DFT (PBEsol) run on niobium titanium molybdenum nitride (NbTi2MoN4) [P4/mmm], pressurized to 4 GPa finished: average volume per atom = 10 A^3/atom
PET-MAD-S 1.6 (machine-learned potential) run on gallium aluminum arsenide (GaAl2As3) [I-4m2] finished: average volume per atom = 23 A^3/atom
PET-OMat-S (machine-learned potential) run on CuAu-ordered InGaP2 [P-4m2], +0.75% uniaxial strain along [110] finished: average volume per atom = 24 A^3/atom
DFT (PBE) run on BCFe6 [Pmc2_1] finished: average volume per atom = 10 A^3/atom
DFT (PBEsol) run on B2 MnNi, uniaxial strain ε = -4.5% along [111] finished: average volume per atom = 12 A^3/atom; vs expt.: unstrained MnNi (Pm-3m): volume 13.23 Å³/atom (diffraction)
DFT (PBE) run on cadmium arsenide (CdAs) [Pbca] finished: average volume per atom = 25 A^3/atom
SCAN run on indium lead silicide (InPbSi) [P6_3/mmc], pressurized to 1 GPa finished: average volume per atom = 24 A^3/atom
WC run on natroxalate (CNaO2) finished: average volume per atom = 12 A^3/atom; vs expt.: volume 11.92 Å³/atom (295 K, diffraction)